Calculated properties

[DFT (PBEsol)] Ta6Pt7 intermetallic (R-3m): K0 = 269 GPa
[DFT (PBEsol)] MoPd5 intermetallic (P-62m): K0 = 230 GPa
[DFT (PBEsol)] ordered Sn0.5Ge0.5O2 (I41/amd): K0 = 189 GPa
[PET-MAD-S 1.6 (machine-learned potential)] scandium silver oxide (ScAgO2) (P63/mmc), using the LuAgO2 cell parameters: K0 = 78 GPa
[HSE06 hybrid DFT] Au2Pt7 (P-31m): K0 = 242 GPa
[GFN1-xTB (tight binding)] In6N5As (P31m): K0 = 70 GPa
[MACE-MPA-0 (machine-learned potential)] ordered Al0.5Ga0.5B2 (Immm): K0 = 242 GPa
[r2SCAN meta-GGA] ZrTa3 intermetallic (Fm-3m), using the TiTa3 cell parameters: K0 = 211 GPa
[PET-OMAD-S (machine-learned potential)] Rb2KI3Br6 (C2/m): K0 = 12 GPa
[rev-vdW-DF2] Sb2Se3 (P-3m1): K0 = 34 GPa [experiment: Sb2Se3 (Pnma): bulk modulus = 30 GPa (powder, pressure-volume equation of state)]
[r2SCAN meta-GGA] calcium thallium iodide (CaTl2I4) (C2/m): K0 = 11 GPa
[SevenNet-l3i5 (machine-learned potential)] MnFe6Co (P4/mmm): K0 = 126 GPa